Simulation summary

With r²SCAN, we obtain for Y2AlN3 (space group C2/m) a mean distance from the Y site to its 6 nearest neighbours of 2.381 Å. Calculations on alpha-LiFeO2-type InLiO2 with PBEsol+D3(BJ) yield a mean electron effective mass of 0.29 electron masses. With SevenNet-l3i5 (machine-learned potential), we obtain for AlNiRu2 (space group No. 225) a shear modulus (Hill average) of 56.79 GPa, a Young's modulus (Hill average) of 157.8 GPa, an elastic constant C11 of 269.7 GPa, an elastic constant C12 of 222.2 GPa, an elastic constant C44 of 100.5 GPa and a Poisson's ratio (Hill average) of 0.390. Calculations on InCuPdCo (space group No. 216) (on the lattice of CoNiCuIn) with DFT-LDA yield a mean distance to the nearest neighbour of 2.523 Å and a mean distance from the Pd site to its 8 nearest neighbours of 2.523 Å. Calculations on Zr3HfC2N2 (space group No. 8) (-1.5% biaxial strain in the (001) plane) with DFT-LDA yield an energy relative to the unstrained cell of 10.71 meV/atom and a mean in-plane stress, positive in tension of -9.538 GPa. Calculations on Ge2SiN4 (space group No. 9) with optB88-vdW (remark: doubtful) yield a hole mass (harmonic mean over directions) of 1.344 m_e. Calculations on SnCd5 (space group No. 155) with LAK (remark: doubtful: it includes the strain energy of another functional's geometry) yield a formation energy of 0.2 eV per atom. With HSE06@PBE, we obtain for Al3InO6 (space group No. 8) a computed smallest direct gap of 5.032 eV. With PET-OMat-S (machine-learned potential), we obtain for NiMn (space group No. 166) a formation energy of 0.1 eV per atom. With PET-OMat-S (machine-learned potential), we obtain for GaSc7N8 (space group No. 12) a bulk modulus of 194 GPa. Calculations on Ge7Si5 (space group No. 8) with GFN1-xTB (tight binding) yield a volume of 23 Å³ per atom. With PBE+U, we obtain for CrMn3GeO7 (space group No. 173) a volume of 12 Å³ per atom. With GGA-PBE, we obtain for NiPt2Re (space group No. 123) a density of states within about 0.2 eV of the Fermi level of 1.478 states/eV per atom. With GGA-PBEsol, we obtain for VZrSi2 (space group No. 47) a formation energy of -0.4 eV per atom. With PET-OMAD-S (machine-learned potential), we obtain for HfO2 (space group Pa-3) a volume of 11 Å³ per atom. As measured, HfO2 (P21/c) has a volume of 11.53 Å³/atom (diffraction). With SevenNet-0 (machine-learned potential), we obtain for Pr2CN2O2 (space group No. 164) (+1.5% uniaxial strain along [11-20], other dimensions held) an energy relative to the unstrained cell of 1.690 meV/atom and a uniaxial stress, positive in tension of 2.184 GPa.